formula; space group; case; functional; remark; result; experimental value
ZrTe (zirconium monotelluride); P-6m2; (0001)-plane biaxial strain: +1.5%; r2SCAN+SOC; -; calculated band gap 0.0 eV; -
GeSe2; P-3m1; -; rVV10; -; bulk modulus 36 GPa; -
CuCl; -; sheet; GGA-PBE; without LO-TO splitting; top optical phonon 216 cm-1; -
Ga4TeSeS2; P3m1; -; rVV10; -; volume 25 Å³/atom; -
TiAl (titanium aluminide); P-6m2; -; GGA-PBE; -; volume 17 Å³/atom; -
GaIn3As2Sb2; Cm; (010)-plane biaxial strain: -1.2%; r²SCAN; -; volume 30 Å³/atom; -
ordered W0.5Mo0.5N; P-3m1; -; PET-OMat-S (machine-learned potential); -; volume 10 Å³/atom; -
TaScBa2O6; P4/mmm; -; GGA-PBE; -; energy of formation -3.1 eV/atom; -
hcp Y; P63/mmc; -; PBE+SOC; -; volume 33 Å³/atom; volume = 33.01 Å³/atom (diffraction)
Al2Fe2Ba7Si9; Fmm2; -; GGA-PBE; -; calculated gap between filled and empty bands at the mesh's k-points, which can be wider than the band gap (0 if under 0.1 eV) 0.00 eV; -
Nb2HfN3; I4/mmm; at the lattice parameters of HfZr2N3; r²SCAN; -; calculated band gap 0.0 eV; -
ordered In0.4Ga0.6Sb; R3m; -; PET-MAD-S 1.6 (machine-learned potential); without LO-TO splitting; top optical phonon 215 cm-1; -